ordered W0.75Mo0.25S2 (Pmm2, No. 25), S-site As (site 1 of 4), 1 out of 16 by r²SCAN+D3(BJ) -> calculated largest spacing between adjacent energy levels near the Fermi level 0.739 eV, calculated energy of the lowest unoccupied state relative to the highest occupied state 0.000 eV; vs measured: W0.75Mo0.25S2 (alloy, P63/mmc): band gap = 2.27 eV (1 layer, 300 K, scanning tunnelling spectroscopy)